Calculated properties

* WAl₃ in Pmm2, W-site Ta, 1 of 8 replaced: DFT-PBEsol substitution energy -0.4 eV
* MnNi₂Zn in I4/mmm: WC computed band gap 0.0 eV
* Mg14MnBi in P-6m2, Ca substituting for Mg (next to 2 Bi and 10 Mg), 1 in 42: HSE12s density of states within about 0.4 eV of the Fermi level 0.388 states/eV per atom, spin polarisation near the Fermi level -8.51 %, net spin moment of the cell 14.03 μB, largest spin moment on one atom 4.787 μB
* Pd₁₂AgSn₃ in P4/mmm, Sn-site Pb (site 1 of 2), 1 of 6 replaced: r2SCAN+SOC density of states within about 0.4 eV of the Fermi level 0.638 states/eV per atom
* Sr₂BiF₂ in I4/mmm, neutral Sr-site vacancy, periodic cell with 25 atoms: DFT-PBEsol density of states within about 0.4 eV of the Fermi level 0.187 states/eV per atom
* HfAuAl in P6₃/mmc: SCAN+rVV10 density of states within about 0.2 eV of the Fermi level 0.588 states/eV per atom
* SiO2 in C2/c, Re substituting for Si (site 1 of 2), 1 in 18: DFT-r2SCAN net spin moment of the cell 1 μB, largest spin moment on one atom 0.520 μB
* Co₅Si₃ in Cmmm: DFT (LDA) (remark: doubtful) formation energy -0.6 eV per atom
* ordered Cd₀.₆Hg₀.₄S₀.₂Te₀.₈(0 1 0) slab in P1, t_film = 9.0 Å: DFT-HSE06 surface energy 0.2 J/m²
* InSb₂O₄Br in P4/mmm, neutral Sb on the In site, 32-atom supercell, elemental reference states: DFT-PBEsol formation energy 1.7 eV
* Cu₃AgBi₂O₈ in P1̄: DFT-HSE06 (remark: doubtful: it includes the strain energy of another functional's geometry) formation energy -0.6 eV per atom
* Co7Ni2Cu in P3m1: r2SCAN+rVV10 density of states within about 0.4 eV of the Fermi level 0.723 states/eV per atom, spin polarisation near the Fermi level -63.12 %, largest spin moment on one atom 1.909 μB
* SnGe₁₃ in Cm, neutral Ge-site vacancy (site 3 of 13), Ge-rich limit, 42-atom supercell: PET-OMat-S (machine-learned potential) formation energy 2.3 eV
* Nb₂Cr₃Si in P6₃/mmc: rSCAN formation energy -0.2 eV per atom
* SrAgGe₃(1 0 0) slab in I4mm, t_film = 4.5 Å: DFT-PBEsol computed band gap 0.0 eV
* ordered Sn₀.₃₁₂₅Ge₀.₂₅Si₀.₄₃₇₅ in Pm: optB86b-vdW computed gap between filled and empty levels 0.000 eV
* ZrTiSe4 in P2/m, Rh substituting for Zr, 1 in 4: vdW-DF3-opt1 density of states within about 0.4 eV of the Fermi level 0.279 states/eV per atom
* Ti₂VGe₆(0 0 1) slab in C222, t_film = 6.7 Å: DFT-r2SCAN mean distance to the nearest neighbour 2.612 Å, distance between the film's outermost nuclei 4.576 Å, shortest distance between two atoms 2.585 Å
* Zr₂Ru₃PdSi₃ in Amm2: DFT-HSE06 (remark: doubtful: it includes the strain energy of another functional's geometry) formation energy -0.9 eV per atom
* Ag4Cd2SiGeS4Se4 in Amm2: DFT-PBEsol volume 24 Å³ per atom
* ordered TiNiGe₀.₅Si₀.₅ in R3m, Ni-site Au (next to 1 Ge, 3 Si and 4 Ti), 1 of 8 replaced: DFT-r2SCAN lattice constant a 3.985 Å, lattice constant c 19.53 Å, mean distance from the doped site to its 8 nearest neighbours 2.554 Å, change in volume per atom 3.086 %
* ordered Sr₀.₅Ca₀.₅Ga(0 1 0) slab in Amm2, t_film = 4.1 Å: DFT-HSE06 (remark: doubtful: it includes the strain energy of another functional's geometry) surface energy 0.6 J/m²
* Sr₄Sn₂Bi₅ in P1̄, neutral Bi-site vacancy (site 3 of 3), periodic cell with 33 atoms: r2SCAN+SOC density of states within about 0.4 eV of the Fermi level 0.409 states/eV per atom
* Cu₂ZnGeS₂Se₂(0 1 0) slab in Pmn2₁, t_film = 13.2 Å: HSE12s computed band gap 2.0 eV; vs measured: Cu2ZnGeS2Se2 (alloy, I-4): band gap = 1.69 eV (film, external quantum efficiency edge)